Calculated properties

formula	symmetry	system	functional	remark	mean atomic volume [Å^3/atom]	expt.
Mo<sub>6</sub>Al<sub>7</sub>	R-3m	-1% strain applied along the [0001] axis	r2SCAN+D3(BJ)	-	15	-
CaMg2BN3	I4/mmm	-	PET-OMAD-S (machine-learned potential)	-	12	-
Mg<sub>3</sub>S<sub>2</sub>Te	P-3m1	-	optPBE-vdW	-	21	-
ordered Mg<sub>0.4</sub>Cd<sub>0.6</sub>Se<sub>0.8</sub>Te<sub>0.2</sub>	Imm2	-	MACE-MPA-0 (machine-learned potential)	-	30	-
NiPtAgCuTi<sub>4</sub>	Pmm2	-	PBEsol	-	15	-
CaAu<sub>5</sub>Si<sub>2</sub>	Immm	+1% strain applied along the [010] axis	LDA	-	18	-
Y5S6	C2/m	-	PBEsol	-	22	-
Ta<sub>2</sub>Nb<sub>2</sub>GeP<sub>7</sub>	P1	-	PET-OMat-S (machine-learned potential)	-	17	-
C<sub>10</sub>H<sub>10</sub>Br<sub>6</sub>IN<sub>2</sub>P	C2/m	-	SevenNet-0+D3(BJ) (machine-learned potential)	doubtful: it relaxed to a cell whose proportions differ from the given one's by over 8%	15	-
tetragonal Mo<sub>2</sub>B	-	+0.5% isotropic strain within the (001) plane	PET-OMat-S (machine-learned potential)	-	12	unstrained Mo2B (I4/mcm): volume = 12.15 Å³/atom (diffraction)
SbPSe<sub>4</sub>	P-1	-	r2SCAN+D3(BJ)	-	28	-
Fe<sub>4</sub>Rh	I4/m	-	PBEsol	-	12	-